Crystal	Symmetry	Case	Theory	Remark	Result	experiment
(010) MgSb2 surface	P2_1/m, No. 11	4.0 Å film	PET-MAD-S 1.6 (machine-learned potential)	-	surface energy per unit area 0.3 J/m^2	-
GaAlNAs	R3m	Pb substituting for Ga, 1 in 7	PBEsol	-	near-Fermi-level density of states (DOS, window half-width ≈ 0.4 eV) 0.229 states/eV per atom	-
Mo6InAs	Pm-3, No. 200	V_In^0 defect, 32-atom cell	PBE	-	average outward relaxation of the first-neighbor shell around the defect -0.119 Å; largest displacement magnitude among host-lattice atoms 0.119 Å	-
Ti5NbRu6	I4/mmm, No. 139	-	vdW-DF-C09	doubtful: it includes the strain energy of another functional's geometry	E_form -0.7 eV atom⁻¹	-
(111) IrSi2 surface	Fm-3m, No. 225	13.1 Å film	PBEsol	-	E_vac − EF 5.0 eV	-
(10-10) ZrAlN2 surface	P-3m1, No. 164	7.8 Å film	PBE	-	average nearest-neighbor distance ⟨dNN⟩ 2.068 Å; separation of the film's two opposite outermost atomic planes 6.526 Å; shortest nearest-neighbor distance 1.995 Å	-
NaAgCl2	P4/mmm	-	LDA	doubtful: it includes the strain energy of another functional's geometry	E_form -1.3 eV atom⁻¹	-
(111) Mg3P2 surface	Pn-3m, No. 224	13.8 Å film	HSE06@PBE	-	ionisation energy 4.6 eV	-
α-quartz GeO2	-	N_O defect, 5.56% N	PBE	-	total spin magnetic moment of the cell 1 μ_B; maximum site-projected spin moment 0.964 μ_B	-
(110) L10 FePd surface	-	15.3 Å film	PBE	-	E_vac − EF 4.5 eV	-
Li2TaNbO6	R-3, No. 148	-	MACE-MPA-0+D3(BJ) (machine-learned potential)	-	lowest optical phonon frequency at Γ (imaginary shown as negative) -107.0 cm^-1	-
Sr3Si6N2O12	P-3	-	r²SCAN+rVV10	doubtful: it includes the strain energy of another functional's geometry	E_form -3.0 eV atom⁻¹	-
W3MoGeSi7	Pmm2, No. 25	Ge_W^0 defect (next to 1 Ge and 9 Si), 24-atom cell, from the pure elements	LAK	doubtful: it includes the strain energy of another functional's geometry	energy of formation 6.3 eV	-
(110) InTe surface	Fm-3m, No. 225	17.4 Å film	LDA	-	E_vac − EF 4.4 eV	-
(101) PdPb2 surface	I4/mcm, No. 140	11.3 Å film	r²SCAN	-	computed band gap Eg 0.0 eV	bulk PdPb2 (I4/mcm): band gap 0 eV (a metal, no gap)
GeSb2Se4	R3m	sheet, 1 layer	rev-vdW-DF2	doubtful	EA 5.0 eV	-
RhCuAl6	P4/mmm, No. 123	Fe_Al defect (next to 9 Al and 4 Rh), 1 in 24	PBEsol	doubtful	near-Fermi-level density of states (DOS, window half-width ≈ 0.4 eV) 0.446 states/eV per atom	-
matlockite-type BaFCl	-	Se_Cl defect, 1 in 8	r²SCAN	-	total spin magnetic moment of the cell 0.999 μ_B; maximum site-projected spin moment 0.509 μ_B	-
Li4WO4	I4/m, No. 87	-	PBE	-	average volume per atom 10 Å3/atom	-
CoAuIn2	Cmmm, No. 65	-	PBE	doubtful	maximum site-projected spin moment 1.164 μ_B	-
Cd2PbHg3S3Se3	P31m	-	PBEsol	-	electron effective mass m* 0.06 m0	-
(11-20) MgSnN2 surface	R3m, No. 160	6.8 Å film	LDA	-	ionisation energy 5.3 eV	-
W2MoSi6	Immm, No. 71	Zn_Si defect (next to 1 Mo, 5 Si and 4 W), 1 in 18	PBE	-	lattice constant a 3.219 Å; lattice parameter b 7.932 Å; lattice parameter c 9.660 Å; average distance from the dopant site to its 10 nearest neighbors 2.651 Å; lattice volume change on a per-atom basis 0.573 %	-
YGaO3	R-3c, No. 167	-	PBE	-	average volume per atom 11 Å3/atom	-
Ni3Ga2Sb2	C2/m	(110) surface, 3.6 Å film	PBE	-	surface energy per unit area 0.7 J/m^2	-
Ge5STe4	Cm, No. 8	-	PBE	doubtful: it includes the strain energy of another functional's geometry	E_form -0.1 eV atom⁻¹	-
CdZnSSe	P3m1	(11-20) surface, 6.2 Å film	PBEsol+D3(BJ)	doubtful: it includes the strain energy of another functional's geometry	surface energy per unit area 0.6 J/m^2	-
B20 CoSi	P213	(001) surface, 11.0 Å film	PBEsol	-	E_vac − EF 4.6 eV	CoSi (P213): work function 4.87 eV (polycrystal)
GeBi2Te4	R-3m, No. 166	isolated sheet, 2 layers	LDA	-	EA 4.5 eV	-
MgBi	-	film, in (11-20) orientation,, about 9 Å thick, with Cd for the outermost Mg	PBEsol	-	average nearest-neighbor distance ⟨dNN⟩ 3.023 Å; thickness d from the bottommost to the topmost atom 6.908 Å; shortest interatomic distance between a substituted site and the remainder of the film 2.975 Å	-
WMoS2Se2	Cm, No. 8	isolated sheet, 2 layers	PBE+D3(BJ)	doubtful	EA 4.0 eV	-
NiSb2O4	P42/mbc	neutral Cu interstitial, 28-atom cell	PBE0	not the ground state; doubtful: the moment doesn't fit the electron count, so bands are partly filled on this k-mesh	computed maximum bandgap in the neighbourhood of the Fermi energy 1.712 eV; computed electronic gap between occupied and empty levels 0.000 eV; total spin magnetic moment of the cell 8 μ_B; maximum site-projected spin moment 1.721 μ_B	-